First-principles data

TlY2GaS4 in R-3m was studied in r2SCAN, where its V/N equals 25.1 A^3/atom.

Within r2SCAN, Li12AcHg intermetallic in Fm-3c, #226 is found to have a V/N of 22.4 A^3/atom.

SmH2Cl in R-3m was studied in r2SCAN, where its V/N equals 14.4 A^3/atom.

NbIBrCl3 in P21, #4 was studied in r2SCAN+rVV10, where its V/N equals 32.2 A^3/atom.

Li2PdPt intermetallic in P-6m2, #187 was studied in optB86b-vdW, where its V/N equals 13.7 A^3/atom.

Within r2SCAN+rVV10, the rubidium tantalum oxide RbTa3O6 in P-62m, #189 is found to have a V/N of 15.8 A^3/atom.

Within r2SCAN, PdTl2 intermetallic in I4/mcm, #140 is found to have a V/N of 22.7 A^3/atom. Measurements on it find a volume of 21.58 Å³/atom (diffraction).

Within r2SCAN, LiZnAsO4·H2O in Pna21, #33 is found to have a V/N of 11.6 A^3/atom. Experimentally, it has a volume of 11.63 Å³/atom (293 K, diffraction).

Li2AgPb intermetallic in F-43m, #216 was studied in r2SCAN, where its V/N equals 18.7 A^3/atom. When Li2AgPb (F-43m) is measured, the volume is 18.61 Å³/atom (diffraction).

Within r2SCAN+rVV10, LuSiI in P-3m1 is found to have a V/N of 26.1 A^3/atom.

Within r2SCAN, ScTiN in P3m1 is found to have a V/N of 14.1 A^3/atom.

Cu2Au2Sn5 intermetallic in R3m, #160 was studied in r2SCAN+rVV10, where its V/N equals 21.2 A^3/atom.

the silver gold oxide AgAuO3 in Cc, #9 was studied in r2SCAN+rVV10, where its V/N equals 12.7 A^3/atom.

Within r2SCAN, Li3BaZn intermetallic in R-3m, #166 is found to have a V/N of 27.1 A^3/atom.

YSc2Se3I3 in Pmmn, #59 was studied in r2SCAN+rVV10, where its V/N equals 32.4 A^3/atom.

LaCoNiAl5 intermetallic in Imm2, #44 was studied in r2SCAN, where its V/N equals 17.0 A^3/atom.